Q: What does DFT-LDA give for La4Y2O9 (space group C2/m)?
A: The computed E_g is 3.69 eV.

Q: What does HSE give for TlSe-type In0.5Ga0.5Se (biaxially strained by +1.5% in the (110) plane, cell otherwise fixed)?
A: The computed E_g is 0.37 eV.

Q: What does GGA-PBE give for FeCo2Ni (space group C2/m) (+3% strain along the [010] axis, no transverse cell relaxation)?
A: The computed E_g is 0.00 eV.

Task: estimate the DFT-LDA result for GeSiS2Se2 (space group C2) ([001] axis strained uniaxially by +1%).
Answer: computed E_g 1.49 eV

In the lab, NaI (Fm-3m) shows a band gap of 5.9 eV (300 K, Tl-activated scintillator).
Q: What does HSE06@PBE give for rock-salt NaI?
A: The computed E_g is 4.57 eV.

Q: What does DFT-LDA give for La2GaAlO6 (space group P4/mmm)?
A: The computed E_g is 3.39 eV.

Task: estimate the HSE06@PBE result for Cs4SnS4 (space group P-43m) (+2.4% biaxial strain in the (001) plane).
Answer: computed E_g 3.38 eV

Q: What does GFN1-xTB (tight binding) give for ordered Ge0.2Si0.8C (space group R3m)?
A: The computed E_g is 0.00 eV.

Task: estimate the WC result for HfWO4 (space group P21/c).
Answer: computed E_g 0.00 eV

Task: estimate the DFT-LDA result for a sheet of TiS2 (in the HfS2 lattice).
Answer: computed E_g 0.47 eV

Q: What does GW (G₀W₀@PBE) give for cubic KZnF3 ([001] axis strained uniaxially by -2.25%)?
A: The computed E_g is 7.27 eV.

Task: estimate the GW (G₀W₀@PBE) result for rock-salt LiH.
Answer: computed E_g 4.85 eV

Task: estimate the r²SCAN result for TiBi2AlO6 (space group R-3) (+1.2% (0001) biaxial strain).
Answer: computed E_g 0.00 eV

Q: What does GGA-PBE give for AlGe2TaO6 (space group Fm-3m) (at 7.5 GPa)?
A: The computed E_g is 2.02 eV.

Experiment gives MgCl2 (R-3m) a band gap of 9.2 eV.
Task: estimate the GW (G₀W₀@PBE) result for beta-MgCl2.
Answer: computed E_g 8.22 eV

Task: estimate the r²SCAN result for AlGa2As3 (space group I-4m2).
Answer: computed E_g 1.43 eV

Q: What does GFN1-xTB (tight binding) give for SnSi9 (space group I-4m2) (on the lattice of GeSi9)?
A: The computed E_g is 0.32 eV.

Q: What does SCAN give for ordered In0.75Al0.25N (space group R3m) (biaxially strained by +1.6% in the (0001) plane, cell otherwise fixed)?
A: The computed E_g is 0.22 eV.

Task: estimate the HSE06+SOC result for ordered AlAs0.5Sb0.5 (space group P3m1).
Answer: computed E_g 0.73 eV

Task: estimate the HSE result for SrMgCl4 (space group P4/mmm).
Answer: computed E_g 4.36 eV

Task: estimate the r²SCAN result for ordered Ga0.2Al0.8As (space group Cm) (-3% strain along the [001] axis, no transverse cell relaxation).
Answer: computed E_g 1.53 eV

Task: estimate the HSE06@PBE result for ordered Sn0.25Ge0.75Se (space group Pm).
Answer: computed E_g 0.98 eV

As measured, unstrained ZnI2O6 (P21) has a band gap of 3.9 eV (powder, optical absorption edge).
Task: estimate the GGA-PBEsol result for ZnI2O6 (space group P21) (-1.5% (001) biaxial strain).
Answer: computed E_g 2.87 eV

Q: What does GGA-PBEsol give for K2TiMoO6 (space group P4/mmm) (at 20 GPa)?
A: The computed E_g is 0.00 eV.

Task: estimate the HSE06@PBE result for a sheet of Y2Se3.
Answer: computed E_g 3.01 eV

As measured, unstrained SnS (orthorhombic (GeS-type, Pnma)) has a band gap of 1.09 eV (single crystal, 300 K, optical absorption).
Q: What does GGA-PBEsol give for rock-salt SnS (-1% (001) biaxial strain)?
A: The computed E_g is 0.00 eV.

Q: What does HSE06@PBE give for AuSbSSe (space group R3m) (at 2 GPa)?
A: The computed E_g is 1.03 eV.

In the lab, Al2O3 (hR10, R-3c) shows a band gap of 8.7 eV (ceramic, >99% purity).
Q: What does GW (G₀W₀@PBE) give for Al2O3 (space group R3m)?
A: The computed E_g is 6.70 eV.

Q: What does DFT-LDA give for MoReS3Te (space group P3m1) (-0.5% (0001) biaxial strain)?
A: The computed E_g is 0.00 eV.

In the lab, GaPO4 (P3121) shows a band gap of 7.1 eV.
Q: What does HSE06@PBE give for GaPO4 (space group I-4)?
A: The computed E_g is 6.80 eV.

Q: What does HSE give for ordered Ge0.75Si0.25 (space group C2/m)?
A: The computed E_g is 0.48 eV.

Task: estimate the GGA-PBE result for NaAg3Li4S4 (space group P-43m) (+2% (001) biaxial strain).
Answer: computed E_g 0.96 eV